trigonal BaSrZnAs2 (P3m1), (11-20) face, 8.7 Å thin film | GGA-PBEsol | computed band gap 0.9 eV
monoclinic Mg3CdZn2S6 (C2) | r²SCAN (remark: doubtful: it includes the strain energy of another functional's geometry) | heat of formation -1.3 eV per atom
orthorhombic PbGeSSe (Pmn2_1), (100) face, 4.1 Å thin film | revTPSS | electron affinity 3.5 eV
tetragonal Mn2NiSi (I-4m2) | PW91 (remark: doubtful) | computed band gap 0.0 eV
trigonal W2MoN3 (P3m1) | RPBE | N(E) within ~0.4 eV of EF 0.685 states/eV per atom
rock-salt scandium(III) nitride (Fm-3m), (110) face, 7.9 Å thin film | LDA | work function 3.5 eV
hafnium tritelluride (HfTe3), 2D form | r²SCAN | work function 5.2 eV
K3Ag6Nb2PS12 (I222) | MACE-MPA-0 (machine-learned potential) | highest zone-center phonon frequency of the computed cell 469.1 cm-1 | enthalpy of mixing ΔH_mix from the I-42m end members KAg2PS4 and KAg2NbS4 0.481 meV/atom
trigonal WRuSi (P31m), neutral Vac_W defect, 27-site supercell, all Δμ = 0 relative to the elemental phases | GGA-PBEsol | defect formation enthalpy ΔHf 1.6 eV
monoclinic NaLiS2 (C2/m), (010) face, 4.6 Å thin film | HSE06@PBE | computed band gap 3.0 eV
monoclinic HfO2 (P21/c), (010) surface, 7.8 Å film | GGA-PBE | ionization potential (IP) 3.8 eV
PbSiC2 (R3m), (11-20) surface, 6.8 Å film | HSE06@PBE (remark: doubtful: the step to a band edge, which was taken from another method's bands, may not hold here) | electron affinity 3.6 eV
orthorhombic HfZr2TiN2 (Amm2), neutral Vac_Hf defect, cell size N_atoms = 24 | PW91 | N(E) within ~0.4 eV of EF 0.637 states/eV per atom
MoVS2Se2 (P3m1), neutral S-on-Se antisite (next to 3 Mo), 24-atom cell | GGA-PBE | N(E) within ~0.4 eV of EF 0.277 states/eV per atom | spin polarization around the Fermi energy -22.91 % | total magnetization of the cell 3.339 μB | maximum atom-resolved spin moment 0.776 μB
tetragonal RuCoSi2 (P4/mmm), (110) face, 4.1 Å thin film | optB88-vdW (remark: doubtful: it includes the strain energy of another functional's geometry) | surface energy per unit area 1.4 J m-2
monoclinic Ge7S2SeTe4 (Cm), neutral Vac_Ge defect (site 3 of 7), 42-site supercell, all Δμ = 0 relative to the elemental phases | PET-OMat-S (machine-learned potential) | defect formation enthalpy ΔHf 0.3 eV
trigonal GaBP2 (P3m1), (11-20) face, 3.5 Å thin film | PBE+D4 | ionization potential (IP) 5.7 eV
orthorhombic disilicon dinitride oxide (Si2N2O) (Cmc2_1), (010) face, 8.2 Å thin film | LDA | electron affinity 3.8 eV
monoclinic scandium sesquioxide, F_O defect (site 2 of 5), 1 in every 18 substituted | GGA-PBE | ΔE_sub 0.6 eV
orthorhombic NaLi5CdBr8 (Immm) | GGA-PBEsol | heat of formation -1.5 eV per atom
rhombohedral GeBiSbTe4 (R3m), 2D form, 1L | LDA (remark: doubtful) | ionization potential (IP) 5.4 eV
TaN (P-62m), (10-10) surface, 16.5 Å film | GGA-PBEsol | work function 4.4 eV [lab value: TaN (phase not stated): work function 4.3 eV (film, approximate, gate metal)]
K4Mg4Sb3As (I4mm) | GGA-PBEsol | electron band mass 0.15 m₀
monoclinic Na8Ti3SnO12 (C2) | HSE (remark: doubtful: it includes the strain energy of another functional's geometry) | enthalpy of mixing ΔH_mix from the C2/c end members Na2TiO3 and Na2SnO3 14.30 meV/atom
trigonal SnHfTi2O8 (P3m1) | GGA-PBEsol | hole effective mass (harmonic mean over directions) 1.536 m₀
fcc Ca (Fm-3m) | r2SCAN+D3(BJ) | cell volume per atom 42 Å^3/atom [lab value: volume 43.93 Å³/atom (298 K, diffraction)]
monoclinic Sc5InN6 (C2/m) | optB88-vdW | hole effective mass (harmonic mean over directions) 0.382 m₀
rhombohedral HfZrTi2N4 (R-3m), neutral Vac_N defect (next to 3 Hf and 3 Ti), cell size N_atoms = 32 | GGA-PBE | N(E) within ~0.4 eV of EF 0.399 states/eV per atom
tetragonal potassium aluminium tetrafluoride (KAlF4) (I-4m2) | GGA-PBE | cell volume per atom 17 Å^3/atom [lab value: KAlF4 (P4/mbm): volume 13.06 Å³/atom (diffraction)]
trigonal WNbS2Se2 (P3m1), P_S defect (next to 3 W), 1 in every 8 substituted | PET-OMat-S (machine-learned potential) (remark: doubtful: it includes the strain energy of another functional's geometry) | ΔE_sub 1.3 eV
1T-nickel ditelluride, (10-10) face, 13.3 Å thin film | GGA-PBE | work function 4.7 eV [lab value: NiTe2 (P-3m1): work function 4.5 eV (single crystal, (0001) face, 300 K, low-energy cutoff in two-photon photoemission)]
orthorhombic VW3Si8 (Immm) | rev-vdW-DF2 | N(E) within ~0.4 eV of EF 0.251 states/eV per atom